Task: estimate the PW91 result for SnC [P3m1] (remark: doubtful: it includes the strain energy of another functional's geometry).
Answer: heat of formation 0.79 eV atom⁻¹

Q: What does PBE give for tetragonal SrAl2ZrO6 [#123] (remark: doubtful: it includes the strain energy of another functional's geometry)?
A: The heat of formation is -3.00 eV atom⁻¹.

Task: estimate the PBEsol result for SnSi7C5Ge3 [Pm].
Answer: heat of formation 0.39 eV atom⁻¹

Task: estimate the LDA result for orthorhombic HfSnS4 [#74] (remark: doubtful: it includes the strain energy of another functional's geometry).
Answer: heat of formation -1.04 eV atom⁻¹

Q: What does LDA give for monoclinic CPb2O6 [#5] (remark: doubtful: it includes the strain energy of another functional's geometry)?
A: The heat of formation is -1.19 eV atom⁻¹.

Task: estimate the PBEsol result for cubic Laves phase ZrFe2.
Answer: heat of formation -0.31 eV atom⁻¹
Experiment gives it a formation enthalpy of -75 kJ/mol (298.15 K, value recommended from a review of earlier thermodynamic measurements).

Q: What does PET-MAD-S 1.6 (machine-learned potential) give for hexagonal CaGeH4 [#187] (remark: doubtful: it relaxed to a cell whose proportions differ from the given one's by over 8%)?
A: The heat of formation is 0.17 eV atom⁻¹.

Q: What does PBEsol give for trigonal CdZn5O6 [#156] (remark: doubtful: it includes the strain energy of another functional's geometry)?
A: The heat of formation is -1.35 eV atom⁻¹.

Task: estimate the PBE result for tetragonal CuIn [#123].
Answer: heat of formation 0.14 eV atom⁻¹

Task: estimate the PET-OMat-S (machine-learned potential) result for cubic CaMgAgN [#216].
Answer: heat of formation 0.22 eV atom⁻¹

Task: estimate the PBE result for tetragonal VW4Si10 [#139].
Answer: heat of formation -0.36 eV atom⁻¹

Task: estimate the PBE result for orthorhombic NiCu [#65] (remark: doubtful: it includes the strain energy of another functional's geometry).
Answer: heat of formation 0.09 eV atom⁻¹

Task: estimate the LDA result for monoclinic Ge3C [#8].
Answer: heat of formation 0.47 eV atom⁻¹

Task: estimate the PET-OMAD-S (machine-learned potential) result for cubic Pt7Sb [#225].
Answer: heat of formation -0.10 eV atom⁻¹

Task: estimate the PBE+U result for orthorhombic Tl2CoGaF7 [#74].
Answer: heat of formation -2.48 eV atom⁻¹

Task: estimate the MACE-MPA-0 (machine-learned potential) result for cubic Co4Ti3Al [#229].
Answer: heat of formation -0.47 eV atom⁻¹

Q: What does r2SCAN give for orthorhombic IrCoSi2 [#26] (remark: doubtful: it includes the strain energy of another functional's geometry)?
A: The heat of formation is -0.58 eV atom⁻¹.

Q: What does PBEsol give for tetragonal Sr3ZrTi2O9 [#123]?
A: The heat of formation is -3.25 eV atom⁻¹.

Task: estimate the PBEsol result for orthorhombic ordered GeS0.25Se0.5Te0.25 [#25].
Answer: heat of formation -0.20 eV atom⁻¹

Task: estimate the r2SCAN result for rhombohedral aluminium trichloride (AlCl3) [#167].
Answer: heat of formation -1.62 eV atom⁻¹
In the lab, AlCl3 (C2/m) shows a formation enthalpy of -704.3 kJ/mol, or -1.825 eV/atom (298.15 K, evaluated thermochemical table).

Task: estimate the r2SCAN result for tetragonal RuCoSi4 [#123].
Answer: heat of formation -0.35 eV atom⁻¹

Task: estimate the rev-vdW-DF2 result for Sn3C2Ge [P3m1].
Answer: heat of formation 0.73 eV atom⁻¹

Q: What does PBE give for orthorhombic NiCoB2 [#31]?
A: The heat of formation is -0.32 eV atom⁻¹.

Task: estimate the MACE-MPA-0 (machine-learned potential) result for tetragonal PbRu2HfO6 [#123].
Answer: heat of formation -1.28 eV atom⁻¹

Q: What does LDA give for trigonal Cs2CuInCl6 [#164] (remark: doubtful: it includes the strain energy of another functional's geometry)?
A: The heat of formation is -1.54 eV atom⁻¹.

Q: What does LDA give for trigonal Al3B5N8 [#156]?
A: The heat of formation is -0.75 eV atom⁻¹.

Task: estimate the PBEsol result for monoclinic Cr4ZrMo3N8 [#8].
Answer: heat of formation -0.70 eV atom⁻¹

Q: What does PET-OMAD-S+D3(BJ) (machine-learned potential) give for GaBNP [P-6m2]?
A: The heat of formation is -0.08 eV atom⁻¹.

Q: What does r2SCAN give for orthorhombic ordered Ta0.5Nb0.5WS4 [#25] (remark: doubtful: it includes the strain energy of another functional's geometry)?
A: The heat of formation is -1.01 eV atom⁻¹.

Task: estimate the PET-OMat-S (machine-learned potential) result for TlGaSeTe [P4mm].
Answer: heat of formation -0.12 eV atom⁻¹

Q: What does r2SCAN give for monoclinic ordered Sc0.75Al0.25N [#13] (remark: doubtful: it includes the strain energy of another functional's geometry)?
A: The heat of formation is -1.94 eV atom⁻¹.

Q: What does PBE give for tetragonal Mn4PtNi5 [#123]?
A: The heat of formation is -0.06 eV atom⁻¹.